| Crystal | Space group | System | Functional | Calculated E_g [eV] | experiment |
|---|---|---|---|---|---|
| Li8PbO6 | R-3, No. 148 | at p = 2.5 GPa | HSE06@PBE | 4.24 | - |
| WMoS2Se2 | Pm | -1% biaxial strain in the (001) plane | PBE+D3(BJ) | 0.74 | WMoS2Se2 (alloy, P63/mmc): optical gap 1.74 eV (nanostructure, UV-Vis absorbance) |
| cubic LaAlO3 | Pm-3m, No. 221 | +1.5% uniaxial strain parallel to [111] | HSE06@PBE | 5.13 | unstrained LaAlO3 (R-3c): band gap 5.6 eV (single crystal, optical measurement) |
| Co5Ni | P2/m, No. 10 | +1.5% biaxial strain parallel to (001), zero out-of-plane strain | PBEsol | 0.00 | - |
| Sn3HfO8 | C2/m, No. 12 | - | PBE | 1.68 | - |
| ordered W0.25Mo0.75N | P63mc, No. 186 | at p = 2.5 GPa | r2SCAN | 0.00 | - |
| CrNiSe2 | P-3m1, No. 164 | +1.6% uniaxial strain parallel to [1-100] | r2SCAN | 0.00 | - |
| Sr2HfPbO6 | Fm-3m | at 4.5 GPa | r2SCAN | 3.53 | - |